Calculated properties

## ordered Mg₀.₃₇₅Zn₀.₆₂₅O [R3m], neutral Zn vacancy (site 4 of 5), 48-atom supercell
DFT-HSE06 results
remark: doubtful: the moment doesn't fit the electron count, so bands are partly filled on this k-mesh
computed maximum bandgap in the neighbourhood of the Fermi energy: 1.812 eV
computed HOMO-LUMO gap: 0.000 eV
net magnetic moment of the simulation cell (spin only): 1 μB
maximum atom-resolved spin moment: 0.567 μB

## CuBiSeTe, neutral Se on the Te site in a sheet, 32-atom supercell
DFT-HSE06 results
computed maximum bandgap in the neighbourhood of the Fermi energy: 0.771 eV
computed HOMO-LUMO gap: 0.771 eV

## ordered Zr₀.₅Ti₀.₅SiO₄ [Cm], Nb incorporated on the Ti sublattice, 1 of 4 replaced
DFT-r2SCAN results
computed maximum bandgap in the neighbourhood of the Fermi energy: 3.358 eV
computed HOMO-LUMO gap: 0.000 eV

## kaliochalcite (KH₃Cu₂S₂O₁₀), neutral S self-interstitial, 36-atom supercell
HISS results
remark: doubtful
computed maximum bandgap in the neighbourhood of the Fermi energy: 2.876 eV

## Pb₇SnS₆Se₂ [P1̄], neutral Pb vacancy (next to 3 S and 3 Se), 32-atom supercell
r2SCAN+rVV10 results
computed maximum bandgap in the neighbourhood of the Fermi energy: 0.550 eV
computed HOMO-LUMO gap: 0.550 eV

## beta-magnesium molybdate
optB88-vdW+U results
computed maximum bandgap in the neighbourhood of the Fermi energy: 4.124 eV
computed HOMO-LUMO gap: 4.124 eV
expt.: band gap = 4.97 eV (single crystal, optical absorption edge)

## zinc sulfide [P3m1], Ge incorporated on the Zn sublattice (site 2 of 8), Ge doping level: 12.5%
N12-SX results
remark: doubtful: the cells may differ in a second way, such as a distortion that only some of them made, so their differences needn't come from the stated change
computed maximum bandgap in the neighbourhood of the Fermi energy: 2.354 eV
computed HOMO-LUMO gap: 2.354 eV
expt.: undoped ZnS (sphalerite, F-43m): band gap = 3.54 eV (298 K)

## KPO₂H₂ [C2/c], Ge incorporated on the P sublattice, 1 of 4 replaced
DFT-r2SCAN results
computed maximum bandgap in the neighbourhood of the Fermi energy: 5.062 eV
computed HOMO-LUMO gap: 0.351 eV

## SnGeBi4Te8, Sb substituting for Bi (site 1 of 2) in a sheet, 25% Sb
N12-SX results
computed maximum bandgap in the neighbourhood of the Fermi energy: 1.042 eV
computed HOMO-LUMO gap: 1.042 eV

## LiNbO2 [P63/mmc]
RS-DDH results
computed maximum bandgap in the neighbourhood of the Fermi energy: 2.430 eV
computed HOMO-LUMO gap: 2.430 eV

## rutile germanium dioxide, Pb incorporated on the Ge sublattice, Pb doping level: 12.5%
r2SCAN+rVV10 results
computed maximum bandgap in the neighbourhood of the Fermi energy: 1.757 eV
computed HOMO-LUMO gap: 1.757 eV
expt.: undoped GeO2 (rutile, P42/mnm): optical gap = 5.35 eV (direct-allowed transition)

## calcium vanadium manganese oxide (Ca₂VMnO₇) [Cm], neutral O vacancy (site 5 of 5), 33-atom supercell
HISS results
computed maximum bandgap in the neighbourhood of the Fermi energy: 3.688 eV
computed HOMO-LUMO gap: 3.688 eV
net magnetic moment of the simulation cell (spin only): 8 μB
maximum atom-resolved spin moment: 2.535 μB